Simulation summary

Q: What does vdW-DF3-opt2 give for Mg2YSi2 in P4/mmm?
A: The electronic density of states near the Fermi level (within about 0.4 eV) is 0.341 states/eV per atom.

Q: What does PBEsol give for Ca6La3Al2GaN3 in C2/m?
A: The electronic density of states near the Fermi level (within about 0.4 eV) is 0.804 states/eV per atom and the formation energy referenced to the P4/mmm phases of Ca2LaAlN and Ca2LaGaN is 0.361 meV/atom.

Task: estimate the PBEsol result for TaNbN in P-3m1.
Answer: electronic density of states near the Fermi level (within about 0.4 eV) 0.403 states/eV per atom

Task: estimate the WC result for GdRu2Si2 in I4/mmm.
Answer: electronic density of states near the Fermi level (within about 0.4 eV) 0.545 states/eV per atom, DOS spin polarization near EF -8.61 % and largest single-site spin moment (m_max) 6.970 μB
Experiment gives it an ordered moment of 6.98 μB (tetragonal ThCr2Si2-type, for Gd, 5 K, neutron powder diffraction).

Task: estimate the PBEsol+SOC result for L12 NbRu3 in Pm-3m.
Answer: electronic density of states near the Fermi level (within about 0.4 eV) 1.124 states/eV per atom

Task: estimate the optPBE-vdW result for neutral oxygen in an interstitial position in CrRh7 in Fm-3m (supercell of 32 atoms).
Answer: electronic density of states near the Fermi level (within about 0.4 eV) 1.238 states/eV per atom, DOS spin polarization near EF 13.87 %, net μ_spin per cell 6.229 μB and largest single-site spin moment (m_max) 2.250 μB

Q: What does r2SCAN give for a neutral Ar interstitial in BaCa2LaCu in P4/mmm (30-atom cell)?
A: The electronic density of states near the Fermi level (within about 0.4 eV) is 1.070 states/eV per atom.

Q: What does HSE06+D3(BJ) give for Ti3Sn6S6P2Se10 in P1 (close pair)?
A: The electronic density of states near the Fermi level (within about 0.4 eV) is 0.366 states/eV per atom.

Task: estimate the r2SCAN result for Mg3In in P63/mmc.
Answer: electronic density of states near the Fermi level (within about 0.4 eV) 0.386 states/eV per atom

Task: estimate the r2SCAN+D3(BJ)-ATM result for a neutral tungsten-site vacancy (site 3 of 3) in W3Mo in C2/m (supercell of 32 atoms).
Answer: electronic density of states near the Fermi level (within about 0.4 eV) 0.479 states/eV per atom

Q: What does r2SCAN give for a neutral Au vacancy in AuAgCu2 in P4/mmm (32-atom cell)?
A: The electronic density of states near the Fermi level (within about 0.4 eV) is 0.277 states/eV per atom.

Q: What does r2SCAN give for Mo2Cr3Fe in R-3m?
A: The electronic density of states near the Fermi level (within about 0.4 eV) is 1.274 states/eV per atom.

Task: estimate the r2SCAN result for Y4CoGa3 in Pmm2.
Answer: electronic density of states near the Fermi level (within about 0.4 eV) 0.878 states/eV per atom

Task: estimate the optB88-vdW result for phosphorus on the nitrogen site in Hf6N2O in P-31m (1 of 6 replaced).
Answer: electronic density of states near the Fermi level (within about 0.4 eV) 0.644 states/eV per atom

Task: estimate the LDA result for Ti substituting for Zr (site 2 of 3) in Zr2S3 in P-31c (1 in 16).
Answer: electronic density of states near the Fermi level (within about 0.4 eV) 0.493 states/eV per atom

Q: What does N12 give for tungsten on the aluminum site in purple plague (AuAl2) (1 of 16 replaced)?
A: The electronic density of states near the Fermi level (within about 0.4 eV) is 0.272 states/eV per atom.

Q: What does r2SCAN give for BiCo2F9 in P321 (remark: not the ground state; doubtful: the cell's symmetry or starting geometry may have kept it from a lower structure)?
A: The electronic density of states near the Fermi level (within about 0.4 eV) is 0.392 states/eV per atom and the DOS spin polarization near EF is -92.91 %.

Q: What does PBEsol give for Sb substituting for Ta in K3HfTa2O9 in P-3m1 (1 in 6)?
A: The electronic density of states near the Fermi level (within about 0.4 eV) is 0.403 states/eV per atom.

Q: What does r2SCAN give for CaCu2Zn3 in P6/mmm?
A: The electronic density of states near the Fermi level (within about 0.4 eV) is 0.430 states/eV per atom.

Q: What does vdW-DF3-opt1 give for a neutral iridium-on-yttrium antisite defect in SrYIr4 in F-43m (supercell of 24 atoms)?
A: The electronic density of states near the Fermi level (within about 0.4 eV) is 0.893 states/eV per atom.

Task: estimate the HSE06 result for a neutral gallium-on-calcium antisite defect in CaPtGa in P-6m2 (supercell of 36 atoms).
Answer: electronic density of states near the Fermi level (within about 0.4 eV) 0.430 states/eV per atom

Task: estimate the r2SCAN+rVV10 result for cobalt on the palladium site in PtPd3In4 in R3 (1 of 12 replaced) (remark: doubtful).
Answer: electronic density of states near the Fermi level (within about 0.4 eV) 0.250 states/eV per atom

Task: estimate the PBEsol result for a neutral copper-on-tin antisite defect in Sr2Cu4SnGe3 in P-4m2 (supercell of 40 atoms).
Answer: electronic density of states near the Fermi level (within about 0.4 eV) 0.408 states/eV per atom

Q: What does MS-PBEl give for carbon on the nitrogen site in Sr2RhPtN in P4/mmm (1 of 6 replaced)?
A: The electronic density of states near the Fermi level (within about 0.4 eV) is 0.425 states/eV per atom.